In experiments on LaFeO3 (Pnma), the ordered moment is 4 μB (for Fe, 290 K, neutron powder diffraction). When cubic LaFeO3 [Pm-3m] is calculated with PBE+U, the largest local magnetic moment (spin contribution) is 4.251 Bohr magnetons.
We ran HSE06 hybrid DFT on MnZnOTe [P3m1] (+2% biaxial strain in the (0001) plane) and found that its magnetization M is 1.25 μB/atom.